Simulation summary

According to GGA-PBEsol, Fe2PdPtNi4B4 (Amm2) has a net magnetization of 0.31 μB/atom. At the r²SCAN level, L12 CrPd3 (Pm-3m) (remark: not the ground state) shows a net magnetization of 0.79 μB/atom. At the PBEsol+U level, DyIrSi3 (I4mm) shows a net magnetization of 1.00 μB/atom. At the GGA-PBEsol level, L12 FePd3 shows a net magnetization of 1.08 μB/atom. As measured, it has a saturation moment per atom of 1.147 μB (experimental moment per unit cell). At the r²SCAN level, CsCl-type CoSi (Pm-3m) (-2.25% biaxial strain in the (001) plane, other dimensions held) shows a net magnetization of 0.43 μB/atom. At the r²SCAN level, tetragonal Ta-Co-Ga compound TaCo2Ga (I4/mmm) shows a net magnetization of 0.50 μB/atom. According to DFT-LDA, ZrVBr6 (P-31m) (at 1.5 GPa) has a net magnetization of 0.00 μB/atom. At the TM level, tetragonal Sm-Ir-Sn compound SmIr2Sn2 (I4/mmm) shows a net magnetization of 1.16 μB/atom. At the GGA-PBEsol level, cubic Ti6In2ON (Fm-3m) shows a net magnetization of 0.10 μB/atom. At the HSE level, cubic platinum cobalt silicide PtCoSi (F-43m) (in the unit cell of PtPdSi) shows a net magnetization of 0.46 μB/atom. At the DFT-LDA level, LaTi2InC (P4/mmm) shows a net magnetization of 0.09 μB/atom. At the PBEsol+SOC level, rhombohedral strontium iron fluoride SrFeF6 (R-3) shows a net magnetization of 0.25 μB/atom. At the DFT-LDA level, MnSb2 (I4/mcm) shows a net magnetization of 0.97 μB/atom. At the r2SCAN+rVV10 level, rhombohedral Ru-Ag compound RuAg4 (R-3m) shows a net magnetization of 0.27 μB/atom. According to PBEsol+SOC, trigonal Cu-Ce-Bi compound Cu3CeBi2 (P-3m1) has a net magnetization of 0.15 μB/atom. At the AM05 level, rhombohedral sodium rhodium fluoride NaRhF6 (R-3) (biaxial ε_∥ = -0.8%, (0001) plane) shows a net magnetization of 0.25 μB/atom. At the MS2 level, L12 CrPt3 (Pm-3m) (+2.25% biaxial strain in the (110) plane, other dimensions held) shows a net magnetization of 0.68 μB/atom. Experiment gives unstrained CrPt3 (Cu3Au type, Pm-3m) a saturation moment per atom of 0.545 μB (0 K, ordered state). According to r²SCAN, monoclinic cobalt strontium iodide CoSr2I6 (C2/m) has a net magnetization of 0.33 μB/atom. At the DFT-LDA level, orthorhombic indium gallium vanadium arsenide InGaV2As4 (Amm2) shows a net magnetization of 0.49 μB/atom. According to r²SCAN, MnB (Cmcm) has a net magnetization of 1.04 μB/atom. Measurements on it find a saturation moment per atom of 0.77 μB (10 K, vibrating-sample magnetometry). At the r2SCAN+SOC level, tetragonal Ag-Rh-Cu compound Ag2RhCu (P4mm) shows a net magnetization of 0.17 μB/atom. According to PBEsol+SOC, tetragonal calcium ruthenium oxide CaRuO4 (I41/a) (+1% biaxial strain in (001), no Poisson relaxation) has a net magnetization of 0.00 μB/atom. At the r2SCAN+SOC level, tetragonal V-Pd-Pt compound VPd2Pt (P4/mmm) (-2.4% biaxial strain in (100), no Poisson relaxation) shows a net magnetization of 0.33 μB/atom. At the mBJ level, rhombohedral sodium lithium molybdenum fluoride NaLi2MoF6 (R-3) (under uniaxial strain of +1.5% in the [0001] direction) shows a net magnetization of 0.30 μB/atom.